Calculated properties

PBE0@PBE gives a (110)-oriented surface of tetragonal ordered Zn0.5Cd0.5Te in I-42d (8.9 Å film) a VBM depth below vacuum of 6.1 eV.
SevenNet-l3i5 (machine-learned potential) gives trigonal NiPtFe in P3m1 an average volume per atom of 13 Å^3/atom.
rev-vdW-DF2 gives orthorhombic TaTiSiGe in Pmm2 a bulk elastic modulus of 150 GPa.
DFT (PBE) gives a (11-20)-oriented surface of rhombohedral ZnCdNBr in R3m (6.9 Å film) a VBM depth below vacuum of 5.3 eV.
DFT (PBE) gives InAl4GaN6 in Cm an average volume per atom of 12 Å^3/atom.
DFT (PBEsol) predicts that a sheet of SnBiSbS4 (remark: doubtful) has a VBM depth below vacuum of 5.8 eV.
r2SCAN meta-GGA predicts that monoclinic AlGa4InN6 in Cm has an average volume per atom of 12 Å^3/atom.
LDA (VWN)+U predicts that a sheet of trigonal CoCl2 (cobalt chloride) in P-3m1 (2 layers) has a magnetization M of 1.0 μB per atom.
DFT (PBEsol) predicts that the neutral V_Te defect (next to 1 Cd and 3 Hg) in trigonal ordered Cd0.5Hg0.5Te in P3m1 (36-atom cell, from the pure elements) has an E_f of 2.1 eV.
DFT (PBE) predicts that a (110)-oriented surface of tetragonal NiPtCo2Fe2 in P4/mmm (6.1 Å film) has a magnetization M of 1.8 μB per atom.
DFT (PBEsol) gives orthorhombic ordered Hf0.25Ti0.75N in Cmmm (remark: doubtful: it includes the strain energy of another functional's geometry) an enthalpy of formation of -1.9 eV atom⁻¹.
PET-OMat-S (machine-learned potential) predicts that Ga substituting for Ge (site 1 of 2) in Ge3Si3N8 in C2 (1 in 6) has a substitutional energy of 0.4 eV.
PW91 predicts that a (010)-oriented surface of orthorhombic PtCoSi2 in Pmc21 (17.7 Å film) has an electron work function of 4.8 eV.
DFT (PBEsol) gives the (010) surface of MoGeSi in Fdd2 (11.0 Å film) a mean density of states in a window of roughly ±0.2 eV centred on EF of 0.696 states/eV per atom.
DFT (PBEsol) predicts that rhombohedral ordered Ga0.5Al0.5As0.5Sb0.5 in R3m (remark: without LO-TO splitting) has a top zone-centre optical mode of 352 cm⁻¹.
bond-order (force field) predicts that the (110) surface of zinc-blende CdSe in F-43m (6.6 Å film) has a surface energy of 0.7 J m-2.
optB86b-vdW predicts that the neutral Mg_i defect in rhombohedral ordered Cd0.75Mg0.25Se in R-3m (32-atom cell, from the pure elements) (remark: doubtful: it includes the strain energy of another functional's geometry) has an E_f of 0.0 eV.
r2SCAN meta-GGA gives the neutral V_Si defect (next to 1 Si and 3 Sn) in hexagonal ordered Sn0.25Si0.75 in P-6m2 (32-atom cell, Si-rich) an E_f of 1.4 eV.
PET-OMAD-S (machine-learned potential) gives orthorhombic ordered NbAs0.5P0.5 in Imm2 an average volume per atom of 16 Å^3/atom.
RPBE predicts that orthorhombic ordered Ge0.8Si0.2 in Imma has a calculated largest spacing between adjacent energy levels near the Fermi level of 0.456 eV and a calculated HOMO-LUMO gap of 0.456 eV. When Ge0.8Si0.2 (diamond, random alloy, Fd-3m) is measured, the band gap is 0.85 eV (300 K).
DFT (PBE) gives a (10-10) film of ZnS (zinc sulfide) (about 10 Å thick) a VBM depth below vacuum of 6.0 eV.
r2SCAN meta-GGA predicts that trigonal lithium niobate has an average high-frequency dielectric constant of 4.902, a mean long-wavelength refractive index of 2.214 and a birefringence (ne − no) of -0.057. Experimentally, LiNbO3 (R3c) has an electronic permittivity of 4.5 (single crystal, at 1060 nm, square of refractive index at 1.06 um), a refractive index of 2.15 (at 1300 nm) and a size of the birefringence of 0.09 (single crystal, at 589 nm).
r2SCAN+rVV10 predicts that GeSi2C2Sn in Cm (remark: doubtful: it includes the strain energy of another functional's geometry) has an enthalpy of formation of 0.3 eV atom⁻¹.
DFT (PBE) gives the (001) surface of Ag in Fm-3m (4.0 Å film) a mean density of states in a window of roughly ±0.2 eV centred on EF of 0.314 states/eV per atom.